DFT results

formula & symmetry & case & functional & energy of Mn²⁺'s emission [eV] \\
\hline
sinhalite (MgAlBO₄) & - & - & a hybrid's calculation of manganese's light (HSE06 ΔSCF on r2SCAN+U's structure, scaled to measurement) & 1.8 \\
ZnSCl2 & C2 & ion: Mn2+ & a hybrid's calculation of manganese's light (HSE06 ΔSCF on r2SCAN+U's structure, scaled to measurement) & 2.35 \\
SrCaW₂O₈ & I4̄, tetragonal & - & a hybrid's calculation of manganese's light (HSE06 ΔSCF on r2SCAN+U's structure, scaled to measurement) & 2.28 \\
SrLaMg2O3F3 & Pmc21 & - & a hybrid's calculation of manganese's light (HSE06 ΔSCF on r2SCAN+U's structure, scaled to measurement) & 1.78 \\